Calculated properties

MnFeNi2 (I-4m2) was studied in DFT-PBEsol, where its DOS within ~0.4 eV of E_F equals 1.474 states/eV per atom, its spin polarization near E_F equals 3.75 % and its max. atomic spin moment m_s equals 0.820 μB.
Within DFT (LDA), the (010) facet of Al3PAsSb (Cm) (film thickness 6.1 Å) is found to have an ionisation energy of 5.5 eV.
The (010) facet of Be3Zn3S4Se2 (Cm) (film thickness 5.6 Å) was studied in HSE06@PBE, where its E_vac − E_CBM equals 3.6 eV.
Within DFT-PBEsol, PdPtSi (Pm) is found to have a ρ of 12.90 g/cm^3, an average nearest-neighbor distance of 2.436 Å, an a-axis lattice constant of 6.374 Å, a cell length b of 3.560 Å, a unit-cell parameter c of 6.418 Å and a lattice parameter β (conventional cell) of 119.0 deg.
InGaN2 (Pmn21) was studied in DFT-PBE, where its volume equals 14 A^3/atom.
The (11-20) facet of GaBP2 (R3m) (film thickness 3.5 Å) was studied in MACE-MPA-0+D3(BJ) (machine-learned potential), where its E_surf equals 0.8 J/m^2.
rhombohedral Bi2Se3 (R-3m) was studied in PET-MAD-S 1.6+D3(BJ) (machine-learned potential), where its bulk elastic modulus equals 34 GPa. Experimentally, it has a bulk modulus of 53 GPa (rhombohedral tetradymite, 300 K, high-pressure powder XRD).
Within DFT (LDA), a free-standing 2D crystal of MoSeTe (P63mc) (2-layer) (remark: doubtful) is found to have an ionisation energy of 4.4 eV.
Within RPBE, the (110) facet of HfZrCN (P4/mmm) (film thickness 9.2 Å) is found to have a work function Φ of 2.8 eV.
Within DFT-PBE, the Si_N defect (next to 3 In and 3 Sc) in Sc2InN3 (P-3m1) (1 out of 12) is found to have a substitution energy E_sub of 5.3 eV.
Within DFT-r2SCAN, S substituting for As (site 4 of 4) in GaAlAs2 (P1) (1 in 16) is found to have an a-axis lattice constant of 4.039 Å, a cell length b of 6.917 Å, a unit-cell parameter c of 6.919 Å, an avg. dopant–NN distance (4 neighbors) of 2.467 Å and an atomic volume change ΔΩ/Ω_0 of -0.012 %.
The (10-10) facet of beta-Nb2N (film thickness 13.7 Å) was studied in DFT-PBEsol, where its DOS within ~0.2 eV of E_F equals 0.630 states/eV per atom.
The Vac_Ir^0 defect in LaIrSi3 (I4mm) (45-atom supercell, elemental reference states) was studied in DFT-PBEsol, where its E_form equals 3.7 eV.
Within DFT-r2SCAN, Cd2As3P (C2) is found to have a highest zone-center phonon frequency of the computed cell of 363.6 cm⁻¹ and an alloy formation enthalpy from the I4122 parent compounds CdAs2 and CdP2 of 11.75 meV per atom.
Within DFT-PBEsol, HfZrH4 (Imma) is found to have a DOS within ~0.4 eV of E_F of 0.227 states/eV per atom.
Within MACE-MPA-0 (machine-learned potential), the Vac_O^0 defect in spinel CdGa2O4 (Fd-3m) (28-atom supercell, elemental reference states) is found to have an E_form of 4.1 eV.